hybrid DFT (HSE06) gives a substitutional S impurity at the Cl site (S(Cl)) in ordered AgCl₀.₅Br₀.₅ (I4̄2d, No. 122) (on 1 of 8 sublattice sites) a theoretical widest gap in the density of states around EF of 1.714 eV and a theoretical energy gap between occupied and unoccupied states of 0.000 eV.

DFT-PBEsol gives Sb substituting for S (site 1 of 2) in SrGa2S4 (Cccm) (1 in 32) a theoretical widest gap in the density of states around EF of 1.430 eV and a theoretical energy gap between occupied and unoccupied states of 0.456 eV. When undoped SrGa2S4 (orthorhombic, Fddd) is measured, the band gap is 4.4 eV.

r2SCANh gives a substitutional Ag impurity at the Nb site (Ag(Nb)) in Mg₃Nb₆O₁₁ (P3̄m1, No. 164) (on 1 of 12 sublattice sites) a theoretical widest gap in the density of states around EF of 0.737 eV and a theoretical energy gap between occupied and unoccupied states of 0.737 eV.

TM predicts that a neutral Mg vacancy in MgZn3SSe3 (Cm) (32-atom cell) has a theoretical widest gap in the density of states around EF of 1.884 eV and a theoretical energy gap between occupied and unoccupied states of 0.000 eV.

DFT-PBEsol gives V substituting for Fe (site 2 of 2) in FeSi2 (Cmce) (1 in 16) (remark: doubtful: the moment doesn't fit the electron count, so bands are partly filled on this k-mesh) a theoretical widest gap in the density of states around EF of 0.400 eV and a theoretical energy gap between occupied and unoccupied states of 0.000 eV. Experiment gives undoped FeSi2 (β, Cmce) a band gap of 0.85 eV (direct).

TM gives HfSn₂GeO₈ (Cmmm, No. 65) a theoretical widest gap in the density of states around EF of 1.935 eV and a theoretical energy gap between occupied and unoccupied states of 1.935 eV.

MS1 gives Mg4STe3 (Pmn21) a theoretical widest gap in the density of states around EF of 3.232 eV and a theoretical energy gap between occupied and unoccupied states of 3.232 eV.

hybrid DFT (HSE06) predicts that SrCu₃O₄ (Cmmm, No. 65) (remark: doubtful) has a theoretical widest gap in the density of states around EF of 2.662 eV, a theoretical energy gap between occupied and unoccupied states of 2.662 eV and a maximum site-projected spin moment of 0.651 μB.

B1WC gives In₃PAs₂ (Cm, No. 8) a theoretical widest gap in the density of states around EF of 0.802 eV and a theoretical energy gap between occupied and unoccupied states of 0.802 eV. Experimentally, In3PAs2 (alloy, F-43m) has a band gap of 0.7 eV (0 K, transmission edge and photoluminescence).

DFT (r2SCAN) gives a substitutional I impurity at the Te site (I(Te)) (5-fold site) in Ba₂SnTe₃ (P1̄, No. 2) (on 1 of 18 sublattice sites) (remark: doubtful) a theoretical widest gap in the density of states around EF of 1.721 eV and a theoretical energy gap between occupied and unoccupied states of 0.000 eV.

r2SCAN+D3(BJ)-ATM gives a substitutional P impurity at the O site (P(O)) (next to 1 Bi) in KBa₂BiO₅ (Immm, No. 71) (on 1 of 20 sublattice sites) a theoretical widest gap in the density of states around EF of 0.894 eV and a theoretical energy gap between occupied and unoccupied states of 0.894 eV.

r2SCAN+rVV10 gives HfSnS4 (P-3m1) a theoretical widest gap in the density of states around EF of 1.436 eV and a theoretical energy gap between occupied and unoccupied states of 1.436 eV.